Computed values

compound; symmetry; system; theory; remark; calculated VBM–CBM gap [eV]; experiment
AlGa2As3 (1 0 0) surface; #119; t_film = 8.1 Å; HSEsol; -; 1.75; -
TiSiO4; Cmmm; (010) surface, 6.3 Å film; HSE03; -; 2.70; -
BiLiCl4; #12; two-dimensional structure, 2 layers thick; LDA (VWN); -; 2.71; -
SnTiS4; #12; two-dimensional structure, 2 layers thick; r2SCAN+rVV10; -; 0.23; -
BiSnSbTe4; #160; -; HSE03; -; 0.38; -
Li3Na3Cl4I2 (1 1 0) surface; #10; t_film = 6.9 Å; GGA-PBEsol; -; 4.07; -
Ga5As4Sb; #44; -; GGA-PBEsol; doubtful: the gap is so narrow that the bands may be crossed or inverted; 0.05; -
ScBiSb2Se2Te4; #6; -; WC; -; 0.72; -
Al2BAs3 (11-20) surface; #156; t_film = 3.8 Å; HSE; -; 2.31; -
HfZrO4 (0 1 0) surface; #11; t_film = 5.2 Å; GGA-PBE; -; 3.00; -
NbSSe; #160; two-dimensional structure, 2 layers thick; MS2; -; 0.00; -
GaTlCs2Cl3F3; #160; -; HSE; -; 2.08; -
6H-cadmium diiodide; #164; two-dimensional structure, 4 layers thick; HSE; -; 3.17; bulk CdI2 (phase not stated): band gap = 3.5 eV
Al2SeS; R3m; sheet, 2 layers; GGA-PBEsol; -; 1.63; -
BiSbSeTe2; #160; -; PBE0@PBE; -; 0.35; -
indium(II) telluride; #194; two-dimensional structure, 2 layers thick; HSE; -; 1.68; InTe (P63/mmc): band gap = 2.1 eV (film, 1 layer, scanning tunnelling spectroscopy)